DFT results

crystal, space group, case, experiment, theory, remark, result
SrLuZn2Ga2, #164, -, -, r2SCAN+rVV10, doubtful: it includes the strain energy of another functional's geometry, energy of formation -0.5 eV/atom
LaIn2O4I, #123, -, -, r2SCAN+D3(BJ)-ATM, -, volume 18 Å³/atom
CsK2I3, P-3m1, -, -, DFT-PBEsol, -, static permittivity 6
Mg2CdZn2Te5, I-4m2, -, -, PBEsol+D3(BJ), doubtful: it includes the strain energy of another functional's geometry, energy of formation -0.4 eV/atom
Nb2AlN, R-3m, -, -, hybrid DFT (HSE06), -, calculated band gap 0.0 eV
WVCSi, Pmm2, -, -, PET-MAD-S 1.6 (machine-learned potential), -, shear modulus (Hill average) 110.9 GPa; Young's modulus (Hill average) 284.9 GPa; Poisson's ratio (Hill average) 0.284; longitudinal speed of sound in a polycrystal 6.348 km/s; transverse speed of sound in a polycrystal 3.487 km/s; elastic Debye temperature 498.6 K
NbTiGe, #139, -, -, HSE12s, -, lowest optical phonon at the zone centre (negative if imaginary) 105.9 cm⁻¹
CaMnRhP2, I-4m2, "+1% uniaxial strain along [100], other dimensions held", -, DFT-PBEsol, -, lowest optical phonon at the zone centre (negative if imaginary) 177.0 cm⁻¹
TiNb2CN2, P-3m1, -, -, AM05, -, volume 10 Å³/atom
Sr2PtRh3, R-3m, -, -, hybrid DFT (HSE06), -, bulk modulus 121 GPa
AgAuTlBiCl6, R3, -, -, DFT-PBEsol, -, volume 28 Å³/atom
InZrCu4, F-43m, -, -, PET-OMat-S (machine-learned potential), -, longitudinal speed of sound in a polycrystal 4.386 km/s; transverse speed of sound in a polycrystal 1.956 km/s; elastic Debye temperature 266.9 K
LiGaF4, Cmmm, -, -, hybrid DFT (HSE06), -, calculated smallest direct gap 8.047 eV
TaCo2P2, #164, -, -, hybrid DFT (HSE06), -, lowest optical phonon at the zone centre (negative if imaginary) 157.3 cm⁻¹
Ta3Li2, I4/mmm, on the lattice of Ta3Cu2, -, HISS, -, calculated band gap 0.0 eV
CdSbAs, #156, -, -, hybrid DFT (HSE06), -, bulk modulus 38 GPa
LaAgGa2Al, #119, -, -, TM, -, density of states within about 0.2 eV of the Fermi level 0.258 states/eV per atom
MgAg2TiS4, #82, -, -, DFT-PBEsol, doubtful, mean electron mass 1.08 m_e
HfZrCO, #123, -, -, DFT-PBEsol, -, calculated band gap 0.0 eV
Ni2Sn3, P63/mmc, -, -, DFT (LDA), -, energy of formation -0.3 eV/atom
w-BN, P63mc, -, "BN (hexagonal (layered), P63/mmc): smallest direct gap = 6.42 eV (film, 300 K, photocurrent excitation spectroscopy)", MN15-L, -, calculated smallest direct gap 9.372 eV
AgCl, P63/mmc, -, "AgCl (Fm-3m): highest zone-centre phonon = 119 cm⁻¹ (25 K, far-infrared reflection)", HISS, without LO-TO splitting, top optical phonon 229 cm-1
Mg2Hg2SSe3, #156, -, -, vdW-DF3-opt1, -, energy of formation -0.7 eV/atom
MgInAlO4, #160, "ε = +2% along [0001], all other strain components zero", -, DFT (r2SCAN), -, "energy relative to the unstrained cell 3.527 meV/atom; uniaxial stress, positive in tension 5.420 GPa"